Computed values

| compound | symmetry | case | functional | remark | maximum atom-resolved spin moment [μB] | experiment |
|---|---|---|---|---|---|---|
| NiAg | R-3m | In_Ag defect, 1 in 16 | DFT (PBE) | - | 0.085 | - |
| CrSnO4 | Cmmm | - | PBEsol+U | - | 2.342 | - |
| ZnCr₂S₄ | I4₁/amd | - | DFT (PBE) | - | 2.687 | - |
| ordered Ga₀.₅Al₀.₅N | P3m1 | V_Ga⁰ defect, 36-atom cell | DFT (r2SCAN) | - | 0.255 | - |
| O3-type NaCrS₂ | - | - | DFT (PBE) | - | 2.926 | ordered moment = 3 μB (O3-type layered, rhombohedral, for Cr, quoted experimental value) |
| RbCeOSe | Pmm2 | under +1.2% of biaxial strain in the (001) plane (on the ordered crystal's own axes) | DFT (PBEsol) | - | 0.758 | - |
| ordered In₀.₅GaAl₀.₅O₃ | R3 | Zn_In defect, 1 in 4 | DFT (PBE) | - | 0.080 | - |
| MnTe₂ | Pa-3 | - | hybrid DFT (HSE06) | - | 1.227 | ordered moment = 4.28 μB (for Mn, at 4 K) |
| MnSeO₃ | Pnma | (100) slab, 12.0 Å film | MS2 | not the ground state | 4.547 | - |
| LiMg₆MnO₈ | P4/mmm | - | hybrid DFT (HSE06) | - | 3.345 | - |
| orthorhombic YNiO₃ perovskite | - | - | DFT (PBE) | - | 0.752 | YNiO3 (phase not stated): ordered moment = 1.4 μB (for Ni, Ni2+ site, expanded octahedra, neutron diffraction) |
| 4H-CdI2 | P63mc | Se substituting for I (site 1 of 2), 1 in 16 | r2SCAN+D4 | - | 0.285 | - |
| Ta₂O₅ | Cmmm | N_O defect (site 3 of 3), 5% N | DFT (PBE) | doubtful | 0.465 | - |
| ordered Cd₀.₅Mg₀.₅WO₄ | P2 | Mg_W⁰ defect (4-fold site), 24-atom cell | DFT (PBE) | doubtful | 0.743 | - |
| ZrO₂ | Pnma | N_O defect (3-fold site), 12.5% N | DFT (PBEsol) | doubtful | 0.497 | - |
| O'3-NaNiO2 | C2/m | (100) surface, 7.5 Å film | DFT (r2SCAN) | - | 0.859 | - |